Computed values

r2SCAN+D4 predicts that half-Heusler zirconium nickel stannide has a second-order elastic constant C33 of 262 GPa, a second-order elastic constant C44 of 74.5 GPa and a second-order elastic constant C66 of 74.5 GPa.
MS2 gives tetragonal Nb5Ge3 a unit-cell parameter a of 10.135 Å and a c lattice constant of 5.106 Å. Experimentally, it has a = 10.14, c = 5.15 Å (W5Si3 type).
r2SCAN0 predicts that matlockite-type barium chlorofluoride [P4/nmm, #129] has a calculated smallest valence-to-conduction band separation at the same k-point of 7.88 eV.
evGW0 predicts that monoclinic BaSnS2 [P21/c, #14] (cell and ions relaxed in r2SCAN+rVV10) has a calculated energy gap of 2.9 eV. Experimentally, it has a band gap of 2.4 eV (monoclinic).
r2SCAN+rVV10 gives tetragonal cerium tetraboride [P4/mbm, #127] a net magnetization of 0.0 μB/atom.
optB86b-vdW predicts that SrCrO4 [P21/c] has an atomic volume of 14 Å3/atom. In experiments on it, the volume is 14.26 Å³/atom (diffraction).
DFT-r2SCAN gives L12 ZrRh3 [Pm-3m, #221] a second-order elastic constant C33 of 345 GPa, a second-order elastic constant C44 of 151 GPa and a second-order elastic constant C66 of 151 GPa.
rVV10 gives orthorhombic perovskite lanthanum gallium oxide a unit-cell parameter a of 5.606 Å, a unit cell dimension b of 7.921 Å and a c lattice constant of 5.600 Å. When LaGaO3 (Pnma) is measured, a = 3.89 Å (perovskite, on the paper's own axes).